Simulation summary

Calculations on a slab cut parallel to the (110) plane of InP (~8 Å thick, outermost P replaced by Sb) with LAK yield a computed direct gap Eg,dir of 0.973 eV. When bulk CdCl2 (R-3m) is measured, the band gap is 6.4 eV (single crystal, near-normal-incidence reflectance). Calculations on an ultrathin sheet of CdCl2 in R-3m, #166 (2-layer) with DFT-LDA yield a computed direct gap Eg,dir of 3.453 eV. Calculations on an ultrathin sheet of HfSnS4 in C2/m, #12 (2-layer) with PBE+D3(BJ) yield a computed direct gap Eg,dir of 0.930 eV. As measured, bulk SiO2 (P42/mnm) has an optical gap of 8.75 eV (single crystal, 290 K, optical absorption threshold). With hybrid DFT (HSE06), we obtain for the (001) surface of α-cristobalite SiO2 in P41212 (8.8 Å film) a computed direct gap Eg,dir of 5.340 eV.